TiVO4 (P21/m), -1.5% (100) biaxial strain / PBE+U / net magnetization 0.17 μ_B/atom
RhPd6Ni2Cu19 (P4mm) / PBE / net magnetization 0.05 μ_B/atom
FeCoF4 (Cmmm) / revPBE / net magnetization 0.23 μ_B/atom
Tl2MnGaF7 (Imma) / r2SCAN / net magnetization 0.00 μ_B/atom
Co4B3 (C2/c), +3% (100) biaxial strain / PW91 / net magnetization 0.14 μ_B/atom
Mn4O3S3 (R32), (0001)-plane biaxial strain: +3%, cell clamped out of plane / r2SCAN / net magnetization 0.00 μ_B/atom
Eu5Ge2Bi2 (Cmce) / PBE+U / net magnetization 4.02 μ_B/atom
B2 CoFe (Pm-3m) / r2SCAN / net magnetization 2.42 μ_B/atom [experimental value: saturation moment per atom = 2.42 μB (magnetization)]
KCuVN2 (P-4m2) / PBEsol / net magnetization 0.17 μ_B/atom
Bi4MnO8 (P63mc) / r2SCAN / net magnetization 0.23 μ_B/atom
SrCa4Ni17As8 (Amm2) / PBE / net magnetization 0.00 μ_B/atom
Sc2FeAlO6 (P4/mmm), pressure: 12 GPa / revTPSS / net magnetization 0.11 μ_B/atom